Calculated properties

## tetragonal PuNiSi$_{3}$ (I4mm)
the Hubbard-I limit (on PBEsol, with multiplets scaled as the lanthanides' are) results
valency of the f-element ion within the Hubbard-I approximation: 3
energy to transfer an electron from the valence band to the f shell (Hubbard-I): 2.1 eV

## Sr3EuRhO6 (R-3c)
the Hubbard-I limit (on PBEsol, with multiplets scaled to measurement) results
valency of the f-element ion within the Hubbard-I approximation: 3
energy to transfer an electron from the valence band to the f shell (Hubbard-I): 1.9 eV

## EuYAl4 (F-43m)
the Hubbard-I limit (on PBEsol, with multiplets scaled to measurement) results
valency of the f-element ion within the Hubbard-I approximation: 2